Simulation summary

Na3CoB3O7 (P-1, #2) was studied in PBE+U, where its total magnetic moment per atom equals 0.21 μB per atom.
hexagonal Ba$_{3}$SeTe$_{2}$ (P$\bar{6}$m2) was studied in rev-vdW-DF2, where its atomic volume equals 41.4 Å3/atom.
Within PBE, tetragonal HgN$_{2}$Zr$_{2}$ (P4mm) is found to have an atomic volume of 19.9 Å3/atom.
cubic Mg$_{3}$Sc (Pm$\bar{3}$m) was studied in AM05, where its B$_{0}$ equals 45 GPa.
Within SCAN, trigonal Cd$_{2}$STe (P3m1) ((0001) in-plane biaxial strain of +0.75%) is found to have an atomic volume of 30.1 Å3/atom.
tetragonal HfS$_{8}$SnZr$_{2}$ (I$\bar{4}$) was studied in MACE-MPA-0 (machine-learned potential), where its E$_{f}$ equals -1.08 eV per atom.
2H-barium manganese trioxide (P6$_{3}$/mmc) (at 3 GPa) was studied in PBEsol (remark: not the ground state), where its lattice parameter along the a axis equals 5.607 angstrom, its lattice parameter c equals 4.814 angstrom, its D$_{calc}$ equals 6.087 g/cm³, its average nearest-neighbor distance ⟨d$_{NN}$⟩ equals 2.078 angstrom, its shortest Ba–neighbor distance in the first coordination shell equals 2.808 angstrom and its longest Ba–neighbour distance in the first coordination sphere equals 2.990 angstrom. As measured, BaMnO3 (P63/mmc) at ambient pressure has a = 5.699, c = 4.814 Å (diffraction). As measured, BaMnO3 (β, hexagonal, P63/mmc) at ambient pressure has a density of 6.07 g/cm³ (pycnometry).
Within r2SCAN, rhombohedral InN$_{2}$Sc (R$\bar{3}$m) ((10$\bar{1}$0) in-plane biaxial strain of +2%) is found to have a calculated electronic band gap of 2.12 eV.
monoclinic CoFeNi (P2/m) (-0.8% uniaxial strain parallel to [001]) was studied in EAM (force field), where its atomic volume equals 11.2 Å3/atom.
hexagonal GaIn$_{2}$SnTi$_{12}$ (P$\bar{6}$m2) was studied in LDA (VWN), where its density of electronic states g(E) within roughly 0.4 eV on either side of the Fermi level equals 1.170 states/eV per atom.
tetragonal yttrium sesquioxide (P4$_{2}$/mcm) was studied in r2SCAN, where its calculated smallest direct gap equals 0.889 eV. When Y2O3 (cubic, Ia-3) is measured, the band gap is 5.6 eV.
Within MACE-MPA-0 (machine-learned potential), cubic sodium metaantimonate (Pm$\bar{3}$m) is found to have a polycrystalline shear modulus in the Voigt-Reuss-Hill approximation of 99.62 GPa, an E$_{Hill}$ of 244.3 GPa, a C$_{11}$ of 330.3 GPa, a C$_{12}$ of 57.92 GPa, a C$_{44}$ of 80.65 GPa and a VRH Poisson's ratio of 0.226.